Calculated properties

## CaTe2O5 (P21/c, no. 14)
HSE06, corrected for spin-orbit coupling results
ΔE_f: -1.61 eV per atom

## Co2MnGe (Fm-3m, no. 225)
RPBE results
ΔE_f: -0.23 eV per atom
experiment: formation enthalpy = -127 kJ/mol (give or take 0.031, at 298 K, by direct synthesis calorimetry)

## PrPt (Pnma, no. 62)
r2SCAN-L results
ΔE_f: -1.22 eV per atom
experiment: PrPt (Cmcm): formation enthalpy = -206.9 kJ/mol, or -1.072 eV/atom (298 K, high temperature calorimetry)

## thulium nickel borocarbide (I4/mmm, no. 139)
hybrid DFT (HSE06) results
ΔE_f: -0.50 eV per atom

## rhombohedral diantimony tritelluride
OFR2 results
ΔE_f: -0.11 eV per atom
experiment: formation enthalpy = -56.5 kJ/mol (rhombohedral, 298 K)

## dicerium trioxide (P-3m1, no. 164)
HSEsol results
ΔE_f: -3.64 eV per atom
experiment: formation enthalpy = -1803 kJ/mol (A-type)

## hexagonal Sc3In (P63/mmc)
revPBE+D3 results
ΔE_f: -0.35 eV per atom

## InAlP2 (I-42d)
optB86b-vdW results
ΔE_f: -0.43 eV per atom

## tetragonal Cr5Si3
BEEF-vdW, with its ensemble's spread results
ΔE_f: -0.28 eV per atom
experiment: formation enthalpy = -270 kJ/mol

## orthorhombic perovskite strontium hafnium oxide (Pnma, no. 62)
r2SCAN+rVV10 results
ΔE_f: -3.71 eV per atom
experiment: formation enthalpy = -1784 kJ/mol, or -3.697 eV/atom (298 K, Kubaschewski's thermochemical tables)

## Co2Al5 (P63/mmc, no. 194)
r2SCANh results
ΔE_f: -0.36 eV per atom
experiment: formation enthalpy = -294 kJ/mol, or -0.435 eV/atom (ε)

## α-ZrSi (Pnma)
DFT-PBEsol results
ΔE_f: -1.03 eV per atom
experiment: formation enthalpy = -37 kcal/mol (FeB type, 298 K)